DFT results

DFT (r2SCAN) run on AlCu in P4/mmm, +2% biaxial strain in the (110) plane, other dimensions held (remark: without LO-TO splitting) finished: highest Γ-point phonon frequency = 247 1/cm
DFT-PBE run on GeSe, 2D form, under an in-plane biaxial strain of -3% finished: electron affinity (EA) = 3.40 eV
rev-vdW-DF2 run on AlGa2N3 in #63 finished: calculated E_gap = 1.80 eV [experiment: AlGa2N3 (alloy, P63mc): band gap 4.09 eV (film, photoluminescence peak)]
DFT (r2SCAN) run on SnO, 2D form finished: ionization potential (IP) = 5.81 eV
DFT-PBE run on ErCoGa5 in #123 finished: ρ = 7.885 g/cm3, average nearest-neighbor distance = 2.620 Å, a-axis lattice constant = 4.222 Å, lattice parameter c = 6.792 Å, average of the 12 shortest interatomic distances from the Er site = 2.979 Å [experiment: a = 4.181, c = 6.756 Å (HoCoGa5 type)]
PBE+U run on CrAsO4 in Pnma finished: highest spin magnetic moment among all atomic sites = 2.940 μB
DFT-PBEsol run on CuAl3 in #12, [100] axis strained uniaxially by -1.2% finished: cell volume per atom = 14.7 Å^3/atom
DFT-PBEsol run on AuAg2Sn3 in #42, [100] axis strained uniaxially by -3% finished: cell volume per atom = 21.0 Å^3/atom
PET-OMat-S (machine-learned potential) run on AlHf2VO8 in I-4 (remark: without LO-TO splitting) finished: highest Γ-point phonon frequency = 795 1/cm
DFT-PBE run on Al3P2As in #44 finished: lowest zone-center optical phonon frequency (negative if imaginary) = 113.1 1/cm
DFT-PBE run on VCrMo2N4 in #164, -1.2% (0001) biaxial strain (remark: doubtful) finished: strain along the (0001) plane normal = 0.613 %
DFT-PBE run on K4ZnPAs in #160 finished: elastic constant C33 = 39.84 GPa, elastic constant C44 = 4.60 GPa
DFT-PBE run on Fe6Co2PtNi3 in #6 finished: heat of formation = -0.05 eV/atom
DFT (LDA) run on AgB3P3 in #6 finished: near-Fermi-level density of states (DOS, window half-width ≈ 0.2 eV) = 0.160 states/eV per atom
DFT-PBE run on NdCo2Ga4 in Cmcm finished: heat of formation = -0.35 eV/atom
CHGNet 0.3.0 (machine-learned potential) run on t-LaNbO4, applied [110]–[001] shear of +4.5% finished: elastic strain energy = 0.966 meV/atom, shear stress component = 0.790 GPa